Simulation summary

revPBE+D3 gives Gd5Si3 in P63/mcm, No. 193 a formation energy of -0.74 eV atom⁻¹.

vdW-DF2 gives L10 NbIr a formation energy of -0.56 eV atom⁻¹.

LDA predicts that monoclinic NiP2 has a formation energy of -0.46 eV atom⁻¹. In the lab, NiP2 (C2/c) shows a formation enthalpy of -129.3 kJ/mol (298 K, relative to white phosphorus).

OFR2 predicts that CsCl-type RuGa has a formation energy of -0.27 eV atom⁻¹. Experiment gives it a formation enthalpy of -70.8 kJ/mol, or -0.367 eV per atom (give or take 0.024, by direct synthesis calorimetry).

RPBE gives ilmenite-type MgSiO3 a formation energy of -2.48 eV atom⁻¹. Experiment gives MgSiO3 (R-3) a formation enthalpy of -1486.6 kJ/mol, or -3.0815 eV/atom (ilmenite, 298.15 K).

vdW-DF2 gives RbBa2P5O15 in Pc, No. 7 a formation energy of -2.55 eV atom⁻¹.

r2SCAN+rVV10 gives IrSi3 in P63mc, No. 186 a formation energy of 0.10 eV atom⁻¹.

AM05 gives CeSn3 in Pm-3m a formation energy of -0.59 eV atom⁻¹. In the lab, CeSn3 (Pm-3m) shows a formation enthalpy of -49.08 kcal/mol (AuCu3 type, 298 K, DTA).

optB86b-vdW gives skutterudite LaRu4P12 a formation energy of -0.72 eV atom⁻¹.

LAK predicts that Cs2ZnGe3Te8 in P212121, No. 19 has a formation energy of -0.49 eV atom⁻¹.

HSEsol predicts that Ba3MgNb2O9 in P-3m1 has a formation energy of -3.13 eV atom⁻¹.

revTPSS gives CsSmCdSe3 in Cmcm a formation energy of -1.43 eV atom⁻¹.

r2SCANh gives ThRh3 in Pm-3m, No. 221 a formation energy of -0.83 eV atom⁻¹. Experimentally, ThRh3 (Pm-3m) has a formation enthalpy of -321.7 kJ/mol (cubic, 298 K).

HSEsol gives pyrite-type OsSe2 a formation energy of -0.42 eV atom⁻¹. Measurements on OsSe2 (Pa-3) find a formation enthalpy of -120.1 kJ/mol (298.15 K).

r2SCANh gives α-PdSn2 a formation energy of -0.35 eV atom⁻¹. Experiment gives it a formation enthalpy of -150 kJ/mol (at 300 K, by direct drop calorimetry).

revPBE+D3 gives InAs a formation energy of -0.13 eV atom⁻¹. Measurements on it find a formation enthalpy of -0.304 eV/atom (298 K).

r2SCAN+D3 predicts that Heusler Ni2MnSn in Fm-3m, No. 225 has a formation energy of -0.27 eV atom⁻¹. When it is measured, the formation enthalpy is -118.8 kJ/mol (298 K, direct reaction calorimetry).

PBE0 gives Nb4AlC3 in P63/mmc a formation energy of -0.72 eV atom⁻¹.

RPBE predicts that Ba3ThSe7 in Imm2, No. 44 has a formation energy of -1.59 eV atom⁻¹.

PBE0 predicts that K2Si4O9 wadeite has a formation energy of -2.74 eV atom⁻¹. In experiments on K2Si4O9 (β), the formation enthalpy is -4330.4 kJ/mol (298 K).

RPBE predicts that LiCu3TiS4 in P-43m, No. 215 has a formation energy of -0.81 eV atom⁻¹.

optB88-vdW predicts that B1 KF has a formation energy of -2.95 eV atom⁻¹. Experiment gives it a formation enthalpy of -567 kJ/mol (298.15 K, National Bureau of Standards evaluated thermochemical data).

revPBE gives AuCd-type MoPt a formation energy of -0.32 eV atom⁻¹.

rVV10 gives RhGa3 in P42/mnm, No. 136 a formation energy of -0.35 eV atom⁻¹. In the lab, it shows a formation enthalpy of -0.4654 eV/atom (powder, high-temperature direct synthesis calorimetry).